formula  space group  system  method  remark  result  expt.
Bi5SbS4Te5  Cm  sheet, 1 layer  r2SCAN+D3(BJ)  -  ionisation energy 5.95 eV  -
Se3Sn3Te  P21/m, No. 11  (001)-oriented surface, 11.6 Å film  DFT (LDA)  -  surface formation energy 0.28 J/m^2  -
AlBa2Pt2  R-3m, No. 166  (11-20)-oriented surface, 8.7 Å film  r2SCAN+SOC  doubtful: it includes the strain energy of another functional's geometry  surface formation energy 0.64 J/m^2  -
Mo9W  P4/mmm, No. 123  (110)-oriented surface, 8.9 Å film  EAM (force field)  -  surface formation energy 2.20 J/m^2  -
As6BrCa4ClO24Pb6  P-3, No. 147  -  DFT (LDA)  doubtful: it includes the strain energy of another functional's geometry  mixing energy relative to Ca2Pb3As3O12Cl and Ca2Pb3As3O12Br in the P63/m structure 0.144 meV atom⁻¹  -
Ca6Cl6OS2  P-31m, No. 162  -  DFT (LDA)  doubtful: it includes the strain energy of another functional's geometry  mixing energy relative to Ca2SCl2 and Ca2OCl2 in the P-3m1 structure 34.13 meV atom⁻¹  -
MoNb2Te16V4W  Amm2, No. 38  -  rVV10  -  cell volume per atom 26.9 Å³ per atom  -
Cd2InLiTe4  I-42m, No. 121  tin atom occupying an indium lattice site (Sn_In), 1 in 4  DFT-r2SCAN  doubtful: the moment doesn't fit the electron count, so bands are partly filled on this k-mesh  theoretical maximum gap around the Fermi energy 0.689 eV; theoretical E_LUMO − E_HOMO 0.000 eV  -
InMg3Pd  -  film, in (001) orientation,, about 9 Å thick (on the ordered crystal's own axes), with Sn for the outermost In  TM  -  theoretical band-gap energy 0.00 eV  -
fischesserite (Ag3AuSe2)  -  -  optB86b-vdW  doubtful: it includes the strain energy of another functional's geometry  ΔHf -0.05 eV per atom  formation enthalpy -77.17 kJ/mol (powder, 298.15 K, EMF of solid-state galvanic cells)
Cr3V3W2  C2, No. 5  -  TM  -  near-Fermi-level density of states (DOS, window half-width ≈ 0.4 eV) 0.749 states/eV per atom  -
Co3Zn  P4/mmm, No. 123  (110)-oriented surface, 3.6 Å film  DFT-PBEsol  -  magnetic moment per atom 1.22 μ_B/atom  -
CaZnSi  P63/mmc  neutral Zn vacancy, 24-atom cell  DFT (LDA)  -  near-Fermi-level density of states (DOS, window half-width ≈ 0.4 eV) 0.305 states/eV per atom  -
AlIn2O6Sc  R3, No. 146  neutral indium-on-aluminum antisite (In_Al), 40-atom cell  DFT-r2SCAN  -  average outward displacement of the defect's nearest neighbors 0.179 Å; largest host-atom relaxation distance 0.217 Å  -
Nb2CN  P-6m2  As substituting for N (site 2 of 2), 1 in 12  OFR2  doubtful: it includes the strain energy of another functional's geometry  substitutional energy 4.53 eV  -
Sc2FeSiSn  C2/m  neutral Sn-on-Fe antisite, 30-atom cell  DFT-PBEsol  -  near-Fermi-level density of states (DOS, window half-width ≈ 0.4 eV) 0.689 states/eV per atom  -
AuS2Tl  P4/mbm, No. 127  (100)-oriented surface, 11.1 Å film  HISS+SOC  -  theoretical direct band gap 1.686 eV  -
AlGa3P2Sb2  P3m1, No. 156  (11-20)-oriented surface, 6.1 Å film  DFT-r2SCAN  -  average nearest-neighbor distance 2.413 Å; separation of the film's two opposite outermost atomic planes 4.878 Å; shortest interatomic contact 2.305 Å  -
BaSr  P63/mmc  K substituting for Ba, 1 in 18  DFT-r2SCAN  -  substitutional energy 0.36 eV  -
Ba3SiI2  Fddd  (010) surface, 10.4 Å film  PET-OMAD-S (machine-learned potential)  -  surface formation energy 0.23 J/m^2  -
O6Ta2V  P42/mnm, No. 136  (100)-oriented surface, 9.5 Å film  PBEsol+DMFT  not the ground state  highest long-lived on-site d-electron moment in the paramagnetic (PM) phase 2.918 Bohr magnetons; maximum equal-time d-shell moment 3.005 Bohr magnetons  -
AlNbRh2  -  film, in (110) orientation,, about 8 Å thick  HISS  -  theoretical band-gap energy 0.00 eV  -
CdMgS2  Cm, No. 8  -  DFT-HSE06  -  ΔHf -1.15 eV per atom  -
In2BiO5  C2/c  -  MACE-MPA-0 (machine-learned potential)  -  ΔHf -1.48 eV per atom  -
B-Nb2O5  C2/c  Ni substituting for Nb, 1 in 8  DFT-PBEsol  -  substitutional energy 9.90 eV  -
Rb2LiAlH6  Fm-3m  (110) surface, 5.6 Å film  HISS  -  theoretical direct band gap 3.750 eV  -
AuLi7N2  Cmmm, No. 65  neutral lithium-site vacancy (V_Li) (12-fold site), 40-atom cell, from the pure elements  r2SCAN+rVV10  -  E_f 2.84 eV  -
AgCu2O4  C2/c, No. 15  cadmium atom occupying a copper lattice site (Cd_Cu), 1 in 8  DFT-PBEsol  -  near-Fermi-level density of states (DOS, window half-width ≈ 0.4 eV) 0.406 states/eV per atom  -
IrNiScY  F-43m, No. 216  -  DFT-PBEsol  without LO-TO splitting  maximum zone-center phonon frequency (no LO-TO splitting) 233 1/cm  -
3R-CuO2Y  -  cadmium atom occupying an yttrium lattice site (Cd_Y), 1 in 7  SCAN  -  theoretical maximum gap around the Fermi energy 2.486 eV; theoretical E_LUMO − E_HOMO 0.000 eV  undoped CuO2Y (phase not stated): optical gap 3.5 eV
Ag5Ca6Ir  Cmmm, No. 65  (010)-oriented surface, 7.6 Å film  N12  doubtful: it includes the strain energy of another functional's geometry  surface formation energy 0.63 J/m^2  -
CoPTa4  P4/mcc, No. 124  (101)-oriented surface, 3.8 Å film  SevenNet-l3i5 (machine-learned potential)  -  surface formation energy 2.07 J/m^2  -